Simulation summary

Q: What does r2SCAN give for tetragonal Ge1 P4 Si1 Zn2 (space group #82)?
A: The computed band gap is 1.39 eV.

Q: What does PET-OMat-S (machine-learned potential) give for substitutional Cu on the Ta site (Cu_Ta) in 2Ha-tantalum(IV) selenide (1/8 substitution) (remark: doubtful: it includes the strain energy of another functional's geometry)?
A: The substitution energy is 2.99 eV.

Task: estimate the optB88-vdW result for Bi substituting for Se (site 3 of 6) in NbWMoSe6 (space group Cm) (1 in 18) (remark: doubtful: it includes the strain energy of another functional's geometry).
Answer: substitution energy 2.06 eV

Task: estimate the PBEsol result for rhombohedral Co2 Ir1 Sc4 (0001) (space group #166) (14.2 Å slab).
Answer: surface energy 1.09 J/m²

Q: What does vdW-DF-cx give for substitutional Bi on the Cu site (Bi_Cu) in 3R-LaCuO2 (1/8 substitution)?
A: The computed widest gap near the Fermi level is 1.121 eV and the computed gap between filled and empty levels is 0.000 eV.

Task: estimate the vdW-DF-cx result for Y2SiGe2 (space group C2/m) (remark: doubtful: it includes the strain energy of another functional's geometry).
Answer: energy of mixing from Y2Ge3 and Y2Si3 in the Immm structure 17.97 meV/atom

Measurements on Mg0.75Cd0.25Te (alloy, F-43m) find a band gap of 2.8 eV (film).
Task: estimate the HSE06 result for tetragonal ordered Mg0.75Cd0.25Te (space group #115).
Answer: computed widest gap near the Fermi level 2.701 eV and computed gap between filled and empty levels 2.701 eV

Q: What does PBEsol give for Ti substituting for Hf in HfPd5Al (space group P4/mmm) (25% Ti)?
A: The density of states within about 0.4 eV of the Fermi level is 0.228 states/eV per atom.

Q: What does LDA give for substitutional Sb on the Ge site (Sb_Ge) in tetragonal Ge1 Sc2 Si1 V2 (space group #99) (1/4 substitution)?
A: The density of states within about 0.4 eV of the Fermi level is 0.880 states/eV per atom, the net spin moment of the cell is 0.000 μB and the largest spin moment on one atom is 0.000 μB.

Task: estimate the PBEsol result for the (110) surface of FeCo2Al3 (space group P4/mmm) (6.0 Å film) (remark: doubtful).
Answer: net magnetic moment 0.37 μB per atom

Task: estimate the r²SCAN+rVV10+SOC result for rhombohedral As3 La8 Se5 (space group #166).
Answer: density of states within about 0.4 eV of the Fermi level 0.467 states/eV per atom

Q: What does r2SCAN give for a neutral native P interstitial (P_i) in rhombohedral As1 P3 (space group #146) (supercell of 36 atoms)?
A: The largest shift of a host atom is 0.381 Å.